DFT results

crystal; symmetry; system; functional; remark; result; measured
BaCuSiGe2; I4mm; -; HSE06; -; density of states N(E) averaged over approximately E_F ± 0.2 eV 0.155 states/eV per atom; -
Ti3Co2Ir3; P-62m; -1.2% uniaxial strain along [0001]; PBEsol; -; minimum optical phonon frequency ω_min at the Γ point (imaginary modes negative) 87.51 1/cm; -
SrSnO3; Cmcm; -; HISS; -; calculated E_g 5.12 eV; SrSnO3 (Pnma): optical gap 3.88 eV (298 K, direct allowed, undoped sample, UV-visible absorption)
Fr4SeS5; Cm; -; r2SCAN; -; "ω_max(Γ) of the simulation cell 461.4 1/cm; mixing energy relative to Fr2Se3 and Fr2S3 in the Cmc21 structure -0.355 meV/atom"; -
Al5P3NSb; R3m; -; PBEsol; -; minimum optical phonon frequency ω_min at the Γ point (imaginary modes negative) 44.53 1/cm; -
Mg2Hf4CN; P-3m1; on the lattice of Mg2Ti4CN; SCAN; -; calculated E_g 0.00 eV; -
CaTiSiO5; C2/c; -; rigid-ion Morse (force field); -; volume 11.7 Å^3/atom; volume 11.43 Å³/atom (diffraction)
W3Ir; Pm-3n; -; TPSS; -; volume 15.4 Å^3/atom; -
F; R-3m; at 4 GPa; r2SCAN+D3(BJ); -; minimum optical phonon frequency ω_min at the Γ point (imaginary modes negative) -34.71 1/cm; -
HgCu2SiS2Se2; Fmm2; -; PET-OMAD-S (machine-learned potential); -; volume 20.3 Å^3/atom; -
Li3MoS3F3; R3; -; HSE06; -; "ρ_calc 2.910 g cm⁻³; mean nearest-neighbour distance 2.056 Å; cell length a 5.568 Å; lattice parameter c 17.21 Å; average distance from the S site to its first coordination shell 2.137 Å"; -
Mo2SSe2Te; Pm; -; LDA; -; volume 19.9 Å^3/atom; -
CsCl-type VRu; -; +4.5% uniaxial strain along [111]; optB88-vdW; -; volume 13.9 Å^3/atom; unstrained VRu (Pm-3m): volume 13.50 Å³/atom (diffraction)
NbW2RuN4; P3m1; -; r2SCAN; -; density of states N(E) averaged over approximately E_F ± 0.2 eV 0.460 states/eV per atom; -
Hf6Mn3Ni2Ir; Immm; -; r2SCAN; -; average distance d_avg from Ni to the 8 nearest atoms 2.735 Å; -
Ge2Si2C; R3m; +2.4% biaxial strain in the (0001) plane, other dimensions held; HSE06; -; "density of states N(E) averaged over approximately E_F ± 0.2 eV 0.082 states/eV per atom; strain energy E_s 13.02 meV/atom; average in-plane stress (tensile positive) 4.896 GPa"; -
Rb2NaP; P63/mmc; -1.5% biaxial strain in the (0001) plane; HSE06; without LO-TO splitting; highest phonon wavenumber at q = 0 (without LO–TO splitting) 182 1/cm; -
Pd4Ag4AlGa; Cmmm; -; vdW-DF-cx; -; density of states N(E) averaged over approximately E_F ± 0.4 eV 0.272 states/eV per atom; -
Ta2V3N5; P-6m2; -; PBEsol; -; compression modulus 351 GPa; -
Zr2Mo3N5; P-6m2; -; r2SCAN; -; volume 10.9 Å^3/atom; -
Li3N; Pm-3m; -1.5% uniaxial strain along [001]; MS-PBEl; -; volume 14.4 Å^3/atom; unstrained Li3N (P6/mmm): volume 11.36 Å³/atom (diffraction)
Fe2Pd4CuPt; Cmmm; -; MACE-MPA-0 (machine-learned potential); -; formation energy from the elements -0.12 eV atom⁻¹; -
HfCoP; P-62m; on the lattice of NbCoP; PBEsol; -; density of states N(E) averaged over approximately E_F ± 0.2 eV 0.579 states/eV per atom; -
VRh3; Pm-3m; -; LDA; -; "density of states N(E) averaged over approximately E_F ± 0.2 eV 0.580 states/eV per atom; mean Fermi speed 4.990 10⁵ m/s"; -
PdCo8; I4/mmm; +2% biaxial strain in the (001) plane; HSEsol; doubtful: the cells may be in different spin or electronic states, so their differences needn't come from the stated change; net magnetic moment μ 1.79 Bohr magnetons per atom; -
CaNbNO2; I4cm; -; PBEsol; -; formation energy from the elements -2.35 eV atom⁻¹; -
TaMoVCrC2; P4mm; -; r2SCAN; -; "ρ_calc 9.769 g cm⁻³; mean nearest-neighbour distance 2.023 Å; cell length a 3.102 Å; lattice parameter c 7.135 Å; average distance from the Ta site to its 5 nearest neighbors 2.185 Å"; -
CaPtAs2O8; C2/m; -; SevenNet-l3i5+D3(BJ) (machine-learned potential); -; formation energy from the elements -1.40 eV atom⁻¹; -
TiHf3Mo2C3; P3m1; -; MACE-MPA-0 (machine-learned potential); -; volume 14.1 Å^3/atom; -
TaNbAgCl12; P1; -; r2SCAN+D3(BJ); doubtful: the average over energy may be far from the value at the Fermi level itself, and can even change the other way; density of states N(E) averaged over approximately E_F ± 0.4 eV 0.200 states/eV per atom; -
C54 RuAl2; -; +0.5% biaxial strain in the (100) plane; PBEsol; without LO-TO splitting; highest phonon wavenumber at q = 0 (without LO–TO splitting) 465 1/cm; -
ScPdAuSn; F-43m; on the lattice of ScPdCuSn; r2SCAN; -; "density of states N(E) averaged over approximately E_F ± 0.2 eV 0.356 states/eV per atom; mean Fermi speed 6.721 10⁵ m/s; Drude plasma energy ħω_p averaged over directions 5.191 eV; direction-averaged resistivity scaling figure of merit (ρ_0λ) 13.17 10⁻¹⁶ Ω m²"; -